At the DFT-r2SCAN level, epsilon-iron monosilicide (space group P213) (under uniaxial strain of +1.6% in the [111] direction) shows an atomic volume of 10.8 A^3/atom.
According to PET-OMat-S (machine-learned potential), K2MoAgBr6 (space group Fm-3m) has an atomic volume of 32.2 A^3/atom.
At the PBE+D3 level, ordered ZnSe0.25Te0.75 (space group P-4m2) shows an atomic volume of 27.2 A^3/atom.
At the DFT-PBEsol level, MoAl12 (space group Im-3) (under uniaxial strain of -2% in the [111] direction) shows an atomic volume of 16.3 A^3/atom.
At the vdW-DF level, γ-silver(I) iodide shows an atomic volume of 39.6 A^3/atom. As measured, AgI (F-43m) has a volume of 34.31 Å³/atom (diffraction).
At the SevenNet-0 (machine-learned potential) level, Pb3SnRu2O9 (space group P4/mmm) (+1.5% biaxial strain in the (110) plane) shows an atomic volume of 13.4 A^3/atom.
At the PET-OMat-S (machine-learned potential) level, CuBiSe2 (space group R-3m) shows an atomic volume of 22.6 A^3/atom.
At the PET-OMat-S (machine-learned potential) level, MgZn3S2Se2 (space group P3m1) (at 8 GPa) shows an atomic volume of 20.3 A^3/atom.
At the rSCAN level, HfTaN2 (space group P-6m2) (P = 8 GPa) shows an atomic volume of 10.7 A^3/atom.
According to MEAM (force field), FeCoNi2 (space group Cm) (+3% biaxial strain in the (001) plane) has an atomic volume of 11.6 A^3/atom.
At the DFT-r2SCAN level, α-tellurium(IV) oxide (space group P41212) shows an atomic volume of 14.9 A^3/atom. Experimentally, it has a volume of 14.70 Å³/atom (diffraction).
According to MACE-MPA-0 (machine-learned potential), ordered Hf0.25Zr0.75O2 (space group C2/c) has an atomic volume of 11.7 A^3/atom.